Simulation summary

crystal & symmetry & system & method & remark & result & experimental value \\
\hline
LaScAl2 & Fm-3m & - & PET-OMAD-S (machine-learned potential) & - & softest optical mode frequency at q = 0 (negative if unstable) 167.5 cm⁻¹ & - \\
NbNiSn & F$\bar{4}$3m, No. 216 & at 4.5 gigapascals & PBEsol & without LO-TO splitting & top zone-centre optical mode 236 cm⁻¹ & - \\
F & R$\bar{3}$m, No. 166 & - & BLYP+D3 & - & softest optical mode frequency at q = 0 (negative if unstable) 100.1 cm⁻¹ & - \\
TiMo$_2$ & P4/nmm, No. 129 & - & OFR2 & - & computed band gap E$_g$ 0.0 eV & - \\
Y2InSc3O6 & C2/m & - & r2SCAN & - & mean atomic volume 16 Å^3/atom & - \\
La$_2$SbAs & P4/mmm, No. 123 & - & PBEsol & - & volumetric mass density 6.333 g cm⁻³; mean NN distance 3.144 Å; mean interatomic distance between antimony and its 6 nearest neighbouring atoms 3.145 Å; mean interatomic distance between arsenic and its 6 nearest neighbouring atoms 3.145 Å & - \\
Pb5S2Se2Te & R3m & - & PET-OMat-S (machine-learned potential) & - & softest optical mode frequency at q = 0 (negative if unstable) 13.45 cm⁻¹ & - \\
kotulskite (PdTe) & P63/mmc & - & rMS-RPBEl & - & bulk resistivity × MFP, basal plane 11.63 10⁻¹⁶ Ω m²; c-axis resistivity scaling figure of merit (ρ$_{0λ}$) 6.784 10⁻¹⁶ Ω m² & - \\
IrAgCu$_2$ & P4/mmm, No. 123 & at 5 gigapascals & HISS & - & N(E) within ~0.2 eV of E$_F$ 0.542 states/eV per atom; average Fermi velocity 5.508 10⁵ m/s & - \\
Mg2AgAlS4 & I-42m & - & PET-OMAD-S (machine-learned potential) & - & mean atomic volume 22 Å^3/atom & - \\
WZ GaAs & - & (11$\bar{2}$0) in-plane biaxial strain of -0.5% & r2SCAN & - & lattice constant a 3.981 Å; cell parameter along the c axis 6.556 Å; volumetric mass density 5.318 g cm⁻³; mean NN distance 2.443 Å; d$_{min}$(As–first shell) 2.443 Å; maximum distance from As to its first-shell neighbors 2.453 Å & unstrained GaAs (F-43m): density 5.32 g/cm³ (semi-insulating); unstrained GaAs (P63mc): a = 3.989, c = 6.564 Å (powder) \\
Yb$_4$Ag$_3$PtSb$_4$ & P$\bar{4}$3m, No. 215 & - & PET-OMat-S (machine-learned potential) & - & bulk elastic modulus 63 GPa & - \\
NaAcSbH & P-6m2 & -1% uniaxial strain along [0001] & r2SCAN+SOC & - & computed band gap E$_g$ 0.9 eV & - \\
Zn$_3$SeTe$_2$ & Imm2, No. 44 & - & MS-B86bl & - & mean atomic volume 27 Å^3/atom & - \\
Mg$_2$AuGaS$_4$ & I$\bar{4}$2m, No. 121 & - & r2SCAN & - & mean atomic volume 22 Å^3/atom & - \\
Ti$_4$Pt$_4$Ge$_3$Si & Pmm2, No. 25 & - & r2SCAN & doubtful & CBM effective mass 0.58 m₀ & - \\
NiCu3 & Pm-3m & on the lattice of NiPt3 & LDA & - & softest optical mode frequency at q = 0 (negative if unstable) 94.02 cm⁻¹ & - \\
CrS & P6$_3$/mmc, No. 194 & at the lattice parameters of CrSe & MACE-MPA-0 (machine-learned potential) & without LO-TO splitting & top zone-centre optical mode 216 cm⁻¹ & - \\
BaSe$_2$ & I4/mcm, No. 140 & at the lattice parameters of CaSe$_2$ & HSE06 & - & mean NN distance 2.568 Å; avg. NN distance at the Ba site (8 neighbors) 3.092 Å & - \\
SnGeS$_4$ & I$\bar{4}$, No. 82 & - & WC & doubtful: it includes the strain energy of another functional's geometry & excess enthalpy over a mechanical mixture of I$\bar{4}$2d GeS$_2$ and I$\bar{4}$2d SnS$_2$ -4.061 meV per atom & - \\
NiIn$_2$ & P4/mmm, No. 123 & - & r2SCAN & - & N(E) within ~0.2 eV of E$_F$ 0.501 states/eV per atom; average Fermi velocity 7.532 10⁵ m/s & - \\
TlSrSCl & R3m, No. 160 & at the lattice parameters of KSrSCl & HSE06 & - & computed E$_g$ (direct) 3.192 eV & - \\
Mn$_3$WB$_8$ & Fmmm, No. 69 & - & MACE-MPA-0 (machine-learned potential) & - & formation enthalpy -0.3 eV/atom & - \\
Cu$_3$Y$_2$AlO$_6$ & C2/m, No. 12 & - & HSE06 & - & volumetric mass density 5.086 g cm⁻³; mean NN distance 1.916 Å; lattice constant a 5.716 Å; b-axis length 9.915 Å; cell parameter along the c axis 5.981 Å; β angle of the conventional unit cell 108.8 ° & - \\
Ba$_2$ScO$_3$Cl & P4/nmm, No. 129 & - & r2SCAN+rVV10 & - & computed E$_g$ (direct) 4.128 eV & - \\
Y$_6$Pd$_2$LiZn$_3$ & I4mm, No. 107 & at the lattice parameters of Y$_6$Pd$_2$LiAg$_3$ & r2SCAN & - & mean NN distance 3.051 Å; average Zn-site bond length (first coordination sphere) 3.280 Å & - \\
Sc3Bi2Se & C2/m & - & BEEF-vdW & - & mean atomic volume 26 Å^3/atom & - \\
TiPdAu & I4mm, No. 107 & (110) in-plane biaxial strain of -1% & MS0 & - & N(E) within ~0.2 eV of E$_F$ 0.397 states/eV per atom; average Fermi velocity 4.456 10⁵ m/s; energy relative to the unstrained structure 4.273 meV per atom; mean biaxial stress (tension positive) -4.340 GPa & - \\
YGa4AlP6 & P3m1 & - & r2SCAN & - & average electronic part of the relative permittivity 8.998; long-wavelength refractive index n$_∞$ averaged over polarisation directions 3.000 & - \\
Ca$_2$SbBr & P4/mmm, No. 123 & - & AM05 & - & bulk elastic modulus 36 GPa & - \\
RuAsTe & P21/c & - & HSE06 & - & computed E$_g$ (direct) 1.230 eV & - \\
SrCaAgAs & F$\bar{4}$3m, No. 216 & - & HSE06 & - & computed E$_g$ (direct) 0.280 eV & - \\